Benchmark for C16H14N2O10 (P-1)

### Volume
| source | value | notes |
|---|---|---|
| r2SCAN+rVV10 | 9.23 Å³/atom | calculated |
| expt. | 10.25 Å³/atom | 298 K, diffraction |
| expt. | 10.26 Å³/atom | 298 K, diffraction |